When IBr (P21/c) (at 1 GPa) is calculated with r²SCAN+D3(BJ) (remark: doubtful: it relaxed to a cell whose proportions differ from the given one's by over 8%; without LO-TO splitting), the highest Γ-point phonon frequency is 226 cm^-1. When MgCd5S2Te4 (P3m1, no. 156) (under 1.5 GPa) is calculated with r2SCAN (remark: without LO-TO splitting), the highest Γ-point phonon frequency is 377 cm^-1. When Ca6TiO8 (Fm-3m) is calculated with PET-OMat-S (machine-learned potential) (remark: without LO-TO splitting), the highest Γ-point phonon frequency is 557 cm^-1. We ran r2SCAN on AgCdIrH6 (F-43m, no. 216) (same cell size and shape as NaCdIrH6) (remark: without LO-TO splitting) and found that its highest Γ-point phonon frequency is 2123 cm^-1. We ran r2SCAN on Al5N2P3 (R3m, no. 160) (-2.4% strain along the [11-20] axis, no transverse cell relaxation) (remark: without LO-TO splitting) and found that its highest Γ-point phonon frequency is 750 cm^-1. When Ca2SiGeO6 (Fm-3m, no. 225) is calculated with PBEsol (remark: without LO-TO splitting), the highest Γ-point phonon frequency is 896 cm^-1. We ran PET-OMat-S (machine-learned potential) on Hf2AlSiGe (Imm2) (remark: without LO-TO splitting) and found that its highest Γ-point phonon frequency is 399 cm^-1. We ran r2SCAN on Na2Ge2O5 (C2/m, no. 12) (remark: without LO-TO splitting) and found that its highest Γ-point phonon frequency is 885 cm^-1. When AgInTe2 (I-42m) (+1% biaxial strain in the (110) plane) is calculated with r2SCAN (remark: without LO-TO splitting), the highest Γ-point phonon frequency is 207 cm^-1. Experiment gives unstrained AgInTe2 (I-42d) a highest zone-centre phonon of 168 cm⁻¹ (far-infrared reflectivity). When In4As3Sb (Pmm2, no. 25) is calculated with LDA (remark: without LO-TO splitting), the highest Γ-point phonon frequency is 224 cm^-1. When PbTe (P63/mmc, no. 194) (+1.6% strain along the [11-20] axis, no transverse cell relaxation) is calculated with HSE06 (remark: without LO-TO splitting), the highest Γ-point phonon frequency is 106 cm^-1. When unstrained PbTe (Fm-3m) is measured, the highest zone-centre phonon is 31.69 cm⁻¹ (300 K, zone-centre TO phonon). When W2Ti (Cmcm, no. 63) is calculated with r2SCAN (remark: without LO-TO splitting), the highest Γ-point phonon frequency is 284 cm^-1. We ran PBEsol on K4Na2PAs (P-6m2, no. 187) (same cell size and shape as K4Na2PSb) (remark: without LO-TO splitting) and found that its highest Γ-point phonon frequency is 151 cm^-1. We ran PET-MAD-S 1.6 (machine-learned potential) on In3GaAs3Sb (Pmm2, no. 25) (remark: without LO-TO splitting) and found that its highest Γ-point phonon frequency is 237 cm^-1. We ran HSE06+D3 on Ag2TeI6 (R-3) (remark: without LO-TO splitting) and found that its highest Γ-point phonon frequency is 158 cm^-1. When Ca3MgCu2 (P4/mmm, no. 123) is calculated with r2SCAN (remark: without LO-TO splitting), the highest Γ-point phonon frequency is 209 cm^-1. We ran PBEsol on Rh4Sn3Pb5 (P-43m, no. 215) ([110] axis strained uniaxially by +2.4%) (remark: without LO-TO splitting) and found that its highest Γ-point phonon frequency is 159 cm^-1. When Ga4BAs5 (I-4m2, no. 119) (same cell size and shape as Ga4BP5) is calculated with PET-OMat-S+D3(BJ) (machine-learned potential) (remark: without LO-TO splitting), the highest Γ-point phonon frequency is 634 cm^-1. We ran r2SCAN on Li5PS (P4/mmm, no. 123) ([001] axis strained uniaxially by +1.6%) (remark: without LO-TO splitting) and found that its highest Γ-point phonon frequency is 481 cm^-1. When Ca3PbF8 (Pm-3m, no. 221) ((001) in-plane biaxial strain of +1.6%, no out-of-plane cell relaxation) is calculated with PBEsol (remark: without LO-TO splitting), the highest Γ-point phonon frequency is 376 cm^-1. We ran PBEsol on Co2Pt8ZnCd (I4/mmm) (remark: without LO-TO splitting) and found that its highest Γ-point phonon frequency is 250 cm^-1. We ran r2SCAN on GaNbO4 (I-4, no. 82) (+2% strain along the [110] axis, no transverse cell relaxation) (remark: without LO-TO splitting) and found that its highest Γ-point phonon frequency is 1001 cm^-1. We ran PET-OMAD-S (machine-learned potential) on Pd4Au (Immm, no. 71) (remark: without LO-TO splitting) and found that its highest Γ-point phonon frequency is 208 cm^-1. When WPt2 (Immm) (+3% biaxial strain in the (001) plane, other dimensions held) is calculated with HSE06 (remark: without LO-TO splitting), the highest Γ-point phonon frequency is 181 cm^-1.